DFT results

Task: estimate the DFT-HSE06 result for tetragonal TiCuLi2NaSe4 (P-42m, no. 111).
Answer: computed E_g (direct) 2.930 eV

Task: estimate the DFT-PBE result for GaAlB2N4 (R3m).
Answer: computed E_g (direct) 3.656 eV

Q: What does PBE0 give for Sr2ScTaO6 (C2/c)?
A: The computed E_g (direct) is 5.828 eV.

Q: What does DFT-HSE06 give for a freestanding sheet of WTeSe (with the lattice vectors of WTeS)?
A: The computed E_g (direct) is 1.809 eV.

Q: What does GLLB-SC give for hexagonal Na3Sb (biaxially strained by +1.6% in the (0001) plane, cell otherwise fixed)?
A: The computed E_g (direct) is 1.848 eV.
Measurements on Na3Sb (hexagonal, Na3As type, P63/mmc) find a band gap of 1.1 eV (n-type).

Task: estimate the PBE0@PBE result for tetragonal HfSrO3 (I4/mcm, no. 140).
Answer: computed E_g (direct) 6.726 eV
As measured, HfSrO3 (Pnma) has a band gap of 6.1 eV (film, spectroscopic ellipsometry).

Q: What does TPSS give for tetragonal Sr2TiSnO6 (strontium titanium tin oxide) (P4mm, no. 99) ((001) plane strained biaxially by +2.25%)?
A: The computed E_g (direct) is 3.287 eV.

Q: What does HSEsol give for monoclinic Mo4SSe4Te3 (Pm, no. 6)?
A: The computed E_g (direct) is 1.199 eV.

Task: estimate the DFT-PBEsol result for orthorhombic Pb3HfSn2O9 (lead hafnium tin oxide) (Cmmm, no. 65) (with the lattice vectors of Pb3HfTi2O9).
Answer: computed E_g (direct) 2.583 eV

Q: What does DFT-PBEsol give for rhombohedral Ga2InN3 (gallium indium nitride) (R3, no. 146) (uniaxially strained by +1.6% along [0001], zero transverse strain)?
A: The computed E_g (direct) is 0.695 eV.

Task: estimate the DFT-PBEsol result for orthorhombic Zn3O2S (Imm2, no. 44) (at 6 GPa).
Answer: computed E_g (direct) 0.485 eV

Task: estimate the MS2 result for Na2Te (Fm-3m).
Answer: computed E_g (direct) 2.686 eV

Q: What does DFT-PBE give for Ca3AsSb (Pmm2) (+2% biaxial strain in the (001) plane, other dimensions held)?
A: The computed E_g (direct) is 0.796 eV.

Task: estimate the revTPSS result for monoclinic WO3 (P2_1/c, no. 14) (-0.8% strain applied along the [001] axis) (remark: doubtful: the cells may differ in a second way, such as a distortion that only some of them made, so their differences needn't come from the stated change).
Answer: computed E_g (direct) 1.336 eV
When unstrained WO3 (P21/c) is measured, the smallest direct gap is 3.5 eV (direct optical gap, photoelectrochemical).

Q: What does GW (G0W0@PBEsol) give for orthorhombic ScAl3N4 (scandium aluminum nitride) (Pmm2, no. 25) (with the lattice vectors of GaAl3N4)?
A: The computed E_g (direct) is 4.292 eV.

Task: estimate the DFT (LDA) result for hexagonal WS2 (tungsten sulfide) (P6_3/mmc, no. 194) ((0001) plane strained biaxially by +3.6%).
Answer: computed E_g (direct) 1.427 eV
Measurements on unstrained WS2 (P63/mmc) find a smallest direct gap of 2.0 eV (300 K, A exciton transition energy, exciton binding not added).